DFT results

With DFT-PBEsol, we obtain for the (010) surface plane of indium scandium aluminum oxide InScAl2O6 (P2_1/c) (7.7 Å thick layer) a theoretical band gap of 2.4 eV.
Calculations on the cadmium aluminum sulfide CdAl2S4 (C2) with DFT (r2SCAN) yield a theoretical band gap of 3.4 eV. Experiment gives CdAl2S4 (I-4) an optical gap of 3.94 eV (assuming a direct transition, at 85 K, from optical transmittance and reflectance, on a single crystal).
With DFT-PBEsol, we obtain for Cr3Te4 (C2/m) a theoretical band gap of 0.0 eV.
With AM05, we obtain for Mn9Cu3CN2 (P-3m1) a theoretical band gap of 0.0 eV.
Calculations on the lead zirconium tin oxide Pb3ZrSn2O9 (Amm2) with hybrid DFT (HSE06) yield a theoretical band gap of 3.8 eV.
With DFT-PBEsol, we obtain for A15 Nb3Si a theoretical band gap of 0.0 eV. When Nb3Si (Pm-3n) is measured, the band gap is 0 eV (a metal, no gap).
Calculations on ScGaO3 (R32) with DFT (r2SCAN) yield a theoretical band gap of 4.6 eV.
With HSE06@PBE, we obtain for GaAl2PAs2 (I-4m2) a theoretical band gap of 2.0 eV.